Task: estimate the PET-OMat-S (machine-learned potential) result for tetragonal Sr2GaAsN4 in P4mm, #99.
Answer: lowest optical phonon at the zone centre (negative if imaginary) 91.68 cm⁻¹

Q: What does DFT-PBE give for AlB2-type ZrB2 in P6/mmm (+3.6% uniaxial strain along [11-20])?
A: The volume is 10.5 Å³ per atom.
Measurements on unstrained ZrB2 (P6/mmm) find a volume of 10.18 Å³/atom (diffraction).

Q: What does DFT-PBEsol give for θ-tantalum nitride in P-6m2, #187?
A: The density is 15.19 g/cm³, the mean distance to the nearest neighbour is 2.218 Å, the lattice constant a is 2.926 Å, the lattice constant c is 2.873 Å and the shortest distance from Ta to another atom is 2.218 Å.
In the lab, it shows a = 2.94, c = 2.89 Å (single crystal, single-crystal XRD). In the lab, TaN (ε, hexagonal, P-62m) shows a density of 13800 kg/m³, or 13.8 g/cm³.

Task: estimate the DFT (LDA) result for hexagonal CoAg intermetallic in P-6m2, #187.
Answer: lattice constant a 2.641 Å, lattice constant c 4.392 Å, density 10.44 g/cm³, mean distance to the nearest neighbour 2.641 Å, shortest distance from Co to its first shell of neighbours 2.641 Å and longest distance from Co to its first shell of neighbours 2.674 Å

Q: What does PET-MAD-S 1.6 (machine-learned potential) give for monoclinic ordered BiSbSe0.5Te2.5 in Pm, #6?
A: The energy of formation is -0.24 eV per atom.

Task: estimate the rev-vdW-DF2 result for WMoS4 in P-6m2.
Answer: energy of formation -1.00 eV per atom

Q: What does DFT-PBEsol give for CrWB2 in Amm2 (+2.4% biaxial strain in the (100) plane, other dimensions held)?
A: The density of states within about 0.2 eV of the Fermi level is 0.644 states/eV per atom, the mean Fermi velocity is 3.829 10⁵ m/s, the energy relative to the unstrained cell is 26.37 meV/atom and the mean in-plane stress, positive in tension is 17.02 GPa.

Task: estimate the PBE+D3(BJ) result for hexagonal VReS2Te2 in P-6m2, #187.
Answer: energy of formation -0.42 eV per atom

Task: estimate the DFT-PBEsol result for Cs2SnGeBr3Cl3 in Pmmm (+1.5% biaxial strain in the (001) plane).
Answer: mean in-plane stress, positive in tension 0.876 GPa

Q: What does PET-OMat-S (machine-learned potential) give for tetragonal zirconium molybdenum nitride ZrMoN2 in P4/mmm, #123?
A: The lowest optical phonon at the zone centre (negative if imaginary) is -160.6 cm⁻¹.

Task: estimate the DFT-PBE result for tetragonal zinc phosphide (under uniaxial strain of +1.6% in the [100] direction, other dimensions fixed).
Answer: mean distance to the nearest neighbour 2.374 Å, shortest distance from Zn to its first shell of neighbours 2.337 Å and longest distance from Zn to its first shell of neighbours 2.638 Å

Task: estimate the DFT-PBE result for CoCuAl3 in I4mm.
Answer: energy of formation -0.27 eV per atom

Q: What does DFT-PBE give for HfSnCl8 in P2 (remark: doubtful)?
A: The mean electron mass is 3.45 electron masses.

Q: What does PBE0@PBE give for A-type yttrium oxide in P-3m1, #164 ((11-20)-plane biaxial strain: +3%)?
A: The calculated smallest direct gap is 6.702 eV.
When unstrained Y2O3 (cubic, Ia-3) is measured, the band gap is 5.6 eV.

Task: estimate the MACE-MPA-0+D3(BJ) (machine-learned potential) result for rhombohedral yttrium gallium oxide YGa3O6 in R3, #146.
Answer: energy of formation -2.45 eV per atom

Q: What does revPBE give for rutile titanium dioxide?
A: The calculated smallest direct gap is 1.857 eV.
Experiment gives it a smallest direct gap of 3.2 eV (rutile).

Q: What does DFT-PBEsol give for hexagonal rubidium vanadium chloride RbVCl3 in P63/mmc, #194?
A: The calculated band gap is 0.26 eV.

Task: estimate the DFT-PBEsol result for tetragonal rubidium calcium zinc fluoride Rb2CaZnF6 in P4/mmm, #123 (constrained to the K2CaZnF6 lattice).
Answer: calculated smallest direct gap 5.892 eV

Q: What does GFN1-xTB (tight binding) give for a 2D slab of WSSe (uniaxially strained in-plane by +1%, normal to a shortest lattice vector)?
A: The lowest optical phonon at the zone centre (negative if imaginary) is 96.75 cm⁻¹.

Q: What does PET-OMat-S+D3(BJ) (machine-learned potential) give for orthorhombic TiGeO4 in Cmmm, #65 (constrained to the SnGeO4 lattice)?
A: The shear modulus (Hill average) is 97.89 GPa, the Young's modulus (Hill average) is 238.1 GPa, the Poisson's ratio (Hill average) is 0.216, the longitudinal speed of sound in a polycrystal is 7.624 km/s, the transverse speed of sound in a polycrystal is 4.589 km/s and the elastic Debye temperature is 679.7 K.

Task: estimate the DFT-PBE result for LaTiGe3 in P63/mmc.
Answer: calculated band gap 0.00 eV

Q: What does DFT-PBEsol give for tetragonal strontium silver nickel arsenide SrAgNiAs2 in I-4m2, #119 ((001)-plane biaxial strain: +2%)?
A: The lattice constant a is 4.340 Å, the lattice constant c is 10.34 Å, the density is 6.894 g/cm³, the mean distance to the nearest neighbour is 2.688 Å, the shortest distance from Sr to its first shell of neighbours is 3.327 Å and the longest distance from Sr to its first shell of neighbours is 3.374 Å.

Task: estimate the SevenNet-0+D3(BJ) (machine-learned potential) result for rhombohedral ScGaAlInO6 in R3, #146 (+0.75% axial strain in the [0001] direction).
Answer: lowest optical phonon at the zone centre (negative if imaginary) 146.1 cm⁻¹

Q: What does DFT-PBE give for hexagonal lanthanum chloride in P63/m, #176?
A: The lowest optical phonon at the zone centre (negative if imaginary) is 76.43 cm⁻¹, the mean electronic relative permittivity is 3.737, the long-wavelength refractive index (mean over directions) is 1.933 and the birefringence (extraordinary less ordinary index) is 0.093.
Measurements on it find an electronic permittivity of 3.71 (hexagonal, single crystal, along c, IR reststrahlen reflection fit) and a refractive index of 1.9 (hexagonal).